Sr2AlS3 (space group P2/c) by r2SCAN -> magnetic moment per atom 0.00 μ_B/atom
HfNbMn3Al (10-10) (space group P63mc) by r2SCAN -> electron work function 4.07 eV
inverse spinel MnFe2O4 (space group P4122) by r²SCAN+U -> mean atomic volume 11.0 Å³/atom [experimental value: MnFe2O4 (Fd-3m): volume 10.96 Å³/atom (diffraction)]
WNiRu (space group Pmn21) by r2SCAN -> magnetic moment per atom 0.00 μ_B/atom
AsSe2 (space group P-1) by HSE06 -> theoretical minimum direct energy gap 1.68 eV
NiSn2O5 (space group Pm) by r²SCAN+U+rVV10 -> formation energy from the elements -1.77 eV atom⁻¹
Ge3MoO9 (space group P1) by r2SCAN -> density 4.86 g/cc, energy of cohesion 5.07 eV atom⁻¹
MgSc2ZrO6 (space group R3) by r²SCANh -> theoretical minimum direct energy gap 6.02 eV, theoretical E_g (with SOC) 5.98 eV, density 4.33 g/cc, decomposition energy (negative if stable) 50 meV per atom
Ta3W (space group Pm-3n) by r2SCAN -> magnetic moment per atom 0.00 μ_B/atom
NiMnTe (space group F-43m) by r2SCAN -> density 7.45 g/cc, energy of cohesion 3.71 eV atom⁻¹, density of states at the Fermi level 0.035 per eV per atom
MnF3 (11-20) (space group R-3) by r²SCAN+U (remark: perhaps lowered by a distortion) -> specific surface energy 0.56 J m⁻²
InAl2As3 (space group Imm2) by r2SCAN -> mean atomic volume 24.6 Å³/atom
Hg3Bi2P4 (space group F222) by r²SCAN+rVV10 -> formation energy from the elements 0.13 eV atom⁻¹
V2CoRuAs2 (space group P21/m) by r2SCAN -> density 8.27 g/cc, decomposition energy (negative if stable) 26 meV per atom, energy of cohesion 4.79 eV atom⁻¹
Na4Sr4Ti3GeRu4O24 (space group P-43m) by r2SCAN -> resultant moment per magnetic site with spin orientations relaxed 0.00 Bohr magnetons
In3Ge2 (space group P2/m) by r2SCAN -> mean atomic volume 25.9 Å³/atom
SrMn3S4 (space group P3121) by r2SCAN (remark: the magnetic order is undecided) -> magnetic moment per atom 0.21 μ_B/atom
Tl6SeS2 (10-12) (space group P31m) by r²SCAN+rVV10 -> specific surface energy 0.35 J m⁻²
Hf3MoAs6 (space group P21/m), no spin by r²SCAN+rVV10 -> formation energy from the elements -0.71 eV atom⁻¹
Na4Ni2O3 (space group Pmm2) by r2SCAN -> density 3.35 g/cc, decomposition energy (negative if stable) 351 meV per atom, energy of cohesion 3.33 eV atom⁻¹
Cr3Co3C (space group Fd-3m) by r2SCAN -> mean atomic volume 11.1 Å³/atom
Ba2AgC (space group Pbam) by r2SCAN (remark: the magnetic order is undecided) -> magnetic moment per atom 0.12 μ_B/atom
PtI2Br2 (space group Cmmm) by HSE06, with r²SCAN's spin-orbit correction -> theoretical bandgap of the PV cell absorber 0.93 eV
YMn2Co (space group Cmcm) by r2SCAN -> max. atomic moment 3.65 Bohr magnetons, saturation magnetization 0.00 T, absolute spin polarisation at the Fermi level 0.00 %, energy advantage of parallel spin alignment over the best alternative arrangement -116 meV per magnetic atom
CaAlTa2O6 (space group Pmmm) by r²SCANh -> theoretical energy band gap 0.65 eV
Cs2KCr3H12 (space group Pmna) by HSE06 -> theoretical energy band gap 3.20 eV
Fe2Ge (011) (space group Pbcm) by r2SCAN -> electron work function 4.56 eV
Pd13Cu19 (space group Fm-3m) by r2SCAN -> density 10.39 g/cc, decomposition energy (negative if stable) 5 meV per atom, energy of cohesion 4.09 eV atom⁻¹, density of states at the Fermi level 0.27 per eV per atom
B2O3 (space group Cc) by r2SCAN -> density 3.15 g/cc, decomposition energy (negative if stable) 36 meV per atom, energy of cohesion 6.69 eV atom⁻¹ [experimental value: B2O3 (amorphous): density 1.8 g/cm³; B2O3 (phase not stated): cohesive energy 754.43 kcal/mol (single crystal, atomization enthalpy at 298.15 K)]
ScCo2Sn (space group I4/mmm) by r2SCAN -> formation energy from the elements -0.34 eV atom⁻¹
BeSi2O5 (space group Ccc2) by r²SCAN+rVV10 -> shear modulus 59 GPa, Young's modulus (Y) 141 GPa
MnCu3AlB (space group Aem2) by r2SCAN -> density 6.32 g/cc, decomposition energy (negative if stable) 404 meV per atom, energy of cohesion 4.00 eV atom⁻¹, density of states at the Fermi level 0.36 per eV per atom